1. double perovskite Ca2MgWO6: GGA-PBEsol V/N 11.5 Å³ per atom; vs measured: volume 11.60 Å³/atom (293 K, diffraction)
2. In2PbCl2Br2 (space group C2/m), -2.4% biaxial strain in the (001) plane: DFT-LDA hole effective mass (harmonic mean over directions) 0.605 mₑ
3. tetragonal CsLi2I3 (space group P-4m2): r2SCAN+SOC V/N 38.2 Å³ per atom
4. monoclinic Hf2Sn3Se10 (space group C2/m), ε_biax = +1.5% in the (001) plane, all other strains zero: vdW-DF2 electronic density of states near the Fermi level (within about 0.4 eV) 0.276 states/eV per atom
5. orthorhombic Zr2Ti2Hg (space group Cmmm): GGA-PBEsol Debye temperature derived from elastic moduli 259.6 K
6. orthorhombic K2CuAgHf2Se6 (space group Amm2), fixed K2CuAgHf2S6 cell: r²SCAN photon energy at which the absorption coefficient reaches 10 μm⁻¹ 2.158 eV, reflectance (589 nm) 31.43 %, n(589 nm) 3.491, k at 589 nm 0.441, n(193 nm) 2.183, k at 193 nm 1.814
7. β-Si3N4 (space group P6_3/m): GGA-PBEsol minimum optical phonon frequency ω_min at the Γ point (imaginary modes negative) 174.2 cm^-1, average ε_∞ 4.307, n_avg (long-wavelength limit, mean over directions) 2.075, n_e − n_o 0.019; vs measured: electronic permittivity 4, refractive index 2.02 (β, single crystal, at 589 nm, in the basal plane, immersion)
8. SrFeBi2O6 (space group R3), spins up-up-down: MS-B86bl largest on-site spin moment 3.987 Bohr magnetons, energy referenced to the calculation started from parallel spins 6.170 meV per Fe atom
9. tetragonal Ni3Ag2Cu2 (space group I4mm): GGA-PBEsol electronic density of states near the Fermi level (within about 0.2 eV) 0.938 states/eV per atom, spin polarization around the Fermi energy -40.57 %, largest on-site spin moment 0.421 Bohr magnetons
10. tetragonal Ba3LaZn4 (space group P4/mmm): PET-OMat-S (machine-learned potential) heat of formation -0.20 eV/atom
11. tetragonal CsRbNbCl4Br2 (space group I-4m2), -1.5% strain applied along the [001] axis: GGA-PBEsol V/N 29.8 Å³ per atom
12. monoclinic C2H5O3Re (space group P2_1/c), at 6 GPa: r2SCAN+D3(BJ) (remark: doubtful) effective mass of electrons 2.60 mₑ
13. trigonal NbNi2Rh3Al2 (space group P3m1): PET-OMat-S (machine-learned potential) (remark: without LO-TO splitting) highest phonon wavenumber at q = 0 (without LO–TO splitting) 354 cm^-1
14. triclinic Zn5HgTe6 (space group P1): PET-OMAD-S (machine-learned potential) shear modulus (VRH average) 22.55 GPa, modulus of elasticity (Hill average) 59.00 GPa, VRH Poisson's ratio 0.308, polycrystalline longitudinal sound velocity 3.442 km/s, polycrystalline transverse sound velocity 1.812 km/s, Debye temperature derived from elastic moduli 203.5 K
15. rhombohedral Cu2NiMoO6 (space group R3): EV93 electronic density of states near the Fermi level (within about 0.2 eV) 0.397 states/eV per atom, spin polarization around the Fermi energy -48.20 %, largest on-site spin moment 1.555 Bohr magnetons
16. triclinic Zn3P2O8 (space group P-1), -1.5% strain applied along the [010] axis: r2SCAN+D4 effective mass of electrons 0.43 mₑ
17. cubic Gd3SnO (space group Pm-3m): MACE-MPA-0 (machine-learned potential) V/N 23.0 Å³ per atom
18. tetragonal Ba2ScTaO6 (space group P4/mmm): DFT-LDA V/N 13.4 Å³ per atom
19. orthorhombic B3AlNP3 (space group Amm2): GGA-PBEsol polycrystalline transverse sound velocity 6.505 km/s, Debye temperature derived from elastic moduli 941.6 K
20. cubic Ir7Sn (space group Fm-3m): GGA-PBEsol polycrystalline transverse sound velocity 2.967 km/s, Debye temperature derived from elastic moduli 402.0 K
21. cubic LiBi (space group Pm-3m): TPSS electronic density of states near the Fermi level (within about 0.2 eV) 0.345 states/eV per atom, average band velocity magnitude at E_F 14.12 10⁵ m/s
22. monoclinic Mn4HgS4Te (space group Cm), fixed Cd4HgS4Te cell: r²SCAN magnetic moment 2.00 Bohr magnetons per atom
23. Fe2CrCSn (space group P4/mmm): MGGAC calculated E_gap 0.00 eV
24. monoclinic C2H8IN (space group C2/m), at 1.5 GPa: rVV10 (remark: without LO-TO splitting) highest phonon wavenumber at q = 0 (without LO–TO splitting) 3074 cm^-1